Within LDA, β-MoSi2 (space group P6222) (+2.4% uniaxial strain along [1-100]) (remark: without LO-TO splitting) is found to have a highest zone-center phonon frequency of 424 cm⁻¹. In the lab, unstrained MoSi2 (I4/mmm) shows a highest zone-centre phonon of 440 cm⁻¹ (Raman scattering).
Within SCAN, YScInN<sub>3</sub> (space group I4mm) ((100) in-plane biaxial strain of -3%) is found to have a volume of 12.4 Å³ per atom.
Within TPSS, fcc Al is found to have an elastic constant C44 of 39.21 GPa. Measurements on Al (Fm-3m) find a C44 of 28.34 GPa (single crystal, 300 K).
Within PET-MAD-S 1.6 (machine-learned potential), Au$_{2}$Cs$_{2}$Br$_{5}$I (space group Fmm2) is found to have a shear modulus (Hill average) of 7.58 GPa and a Young's modulus (Hill average) of 19.81 GPa.
FeCoB<sub>2</sub> (space group Pmn2<sub>1</sub>) ((001) in-plane biaxial strain of +0.75%) was studied in PBE, where its longest distance from B to its first shell of neighbours equals 1.816 Å and its strain normal to the (001) plane equals -0.597 %.
Within PBE, TiAl (space group P-6m2) (-0.8% biaxial strain in the (11-20) plane) is found to have a volume of 16.6 Å³ per atom.
Within PBEsol, NbW (space group Cmmm) (-0.75% uniaxial strain along [010]) is found to have a lattice constant a of 3.209 Å, a lattice constant b of 4.482 Å, a lattice constant c of 4.560 Å, a density of 14.02 g/cm³, a mean distance to the nearest neighbour of 2.756 Å and a shortest distance from W to its first shell of neighbours of 2.756 Å.
NiAl<sub>2</sub> (space group P-3m1) ((0001) in-plane biaxial strain of +0.5%) was studied in PBEsol, where its calculated band gap equals 0.00 eV.
Gd<sub>3</sub>Pt<sub>6</sub>Ga<sub>2</sub> (space group Im-3m) was studied in PBE+U, where its volume equals 20.0 Å³ per atom.
Within vdW-DF, CdZrCSe (space group P3m1) (same cell size and shape as MgZrCSe) is found to have a calculated band gap of 0.87 eV.
Within r2SCAN, orthorhombic WP (remark: doubtful: it includes the strain energy of another functional's geometry) is found to have a formation energy of -0.38 eV per atom.
Th<sub>2</sub>BiN<sub>2</sub> (space group I4/mmm) (under an applied pressure of 4 GPa) was studied in SCAN, where its volume equals 22.0 Å³ per atom. Experimentally, Th2BiN2 (I4/mmm) at ambient pressure has a volume of 22.62 Å³/atom (diffraction).
Within Stillinger-Weber (force field), ordered CdSe<sub>0.5</sub>Te<sub>0.5</sub> (space group P-4m2) is found to have a shear modulus (Hill average) of 24.34 GPa, a Young's modulus (Hill average) of 62.36 GPa, an elastic constant C11 of 80.79 GPa, an elastic constant C12 of 25.84 GPa, an elastic constant C13 of 34.88 GPa and an elastic constant C33 of 73.92 GPa.
VMoCSi (space group P3m1) was studied in PBEsol, where its density equals 6.636 g/cm³, its mean distance to the nearest neighbour equals 2.224 Å, its lattice constant a equals 2.857 Å, its lattice constant c equals 6.621 Å and its mean distance from the V site to its 3 nearest neighbours equals 2.099 Å.
Within PBE+D3(BJ), MgAlSe<sub>2</sub>I (space group P2/m) is found to have a calculated band gap of 0.95 eV.
Within LDA, TlCu<sub>4</sub>Se<sub>3</sub> (space group P4/mmm) is found to have a volume of 18.1 Å³ per atom.
Within EAM (force field), AuCu<sub>2</sub> (space group P-3m1) (uniaxial strain ε = -3% along [0001]) (remark: without LO-TO splitting) is found to have a highest zone-center phonon frequency of 278 cm⁻¹.
ordered W<sub>0.5</sub>Mo<sub>0.5</sub>N (space group P3m1) was studied in PET-OMAD-S (machine-learned potential), where its volume equals 9.9 Å³ per atom.
Fe<sub>7</sub>Pt<sub>8</sub>Ni (space group Cmmm) ((001) in-plane biaxial strain of -1%) was studied in EAM (force field), where its volume equals 12.7 Å³ per atom.
Within AM05, Li<sub>2</sub>TaSbO<sub>6</sub> (space group R-3) is found to have a formation energy of -2.11 eV per atom.
Within r²SCAN+rVV10, trigonal Se (space group P3221) (+2% uniaxial strain along [0001]) (remark: doubtful: it relaxed to a cell whose proportions differ from the given one's by over 8%) is found to have a volume of 26.6 Å³ per atom. As measured, unstrained Se (P3221) has a volume of 27.10 Å³/atom (diffraction).
NaCl-type CaSe was studied in PBEsol (remark: without LO-TO splitting), where its highest zone-center phonon frequency equals 182 cm⁻¹. Experimentally, it has a highest zone-centre phonon of 168 cm⁻¹ (single crystal, infrared reflection).
HfTiRu2O8 (space group P2/m) (-1.2% uniaxial strain along [100]) was studied in PBE (remark: doubtful: the average over energy may be far from the value at the Fermi level itself, and can even change the other way), where its density of states within about 0.4 eV of the Fermi level equals 0.661 states/eV per atom.
Within HSE06@PBE, a nanosheet of SiP (same cell size and shape as GeP) is found to have a calculated band gap of 2.37 eV.
Within PBEsol, Mg<sub>4</sub>CePtAg<sub>2</sub> (space group R-3m) (remark: doubtful) is found to have a density of states within about 0.2 eV of the Fermi level of 1.565 states/eV per atom.
Within PBE+D3(BJ), In2Si2O7 (space group C2/m) (+2.25% biaxial strain in the (100) plane) (remark: doubtful) is found to have a hole mass (harmonic mean over directions) of 2.046 m_e.
Within PBEsol, In<sub>5</sub>GaBi<sub>6</sub> (space group P-4m2) (remark: doubtful) is found to have a density of states within about 0.4 eV of the Fermi level of 0.280 states/eV per atom.
Within SevenNet-l3i5 (machine-learned potential), Zr<sub>2</sub>Nb<sub>2</sub>WRe (space group C2/m) (remark: without LO-TO splitting) is found to have a highest zone-center phonon frequency of 263 cm⁻¹.
Within PBE, LuScTa2O8 (space group P2) is found to have a formation energy of -3.21 eV per atom.
FeCoO<sub>2</sub> (space group P3m1) (uniaxial strain ε = -1.5% along [0001]) was studied in vdW-DF-C09, where its calculated band gap equals 0.00 eV.
NbMoN<sub>2</sub> (space group P-3m1) (uniaxial strain ε = -1.5% along [0001]) was studied in r2SCAN, where its volume equals 10.3 Å³ per atom.
Within LDA, ordered Mg<sub>0.5</sub>Hg<sub>0.5</sub>Se (space group R3m) ((10-10) in-plane biaxial strain of -1%) is found to have an energy relative to the unstrained cell of 1.149 meV/atom and a mean in-plane stress, positive in tension of -0.667 GPa.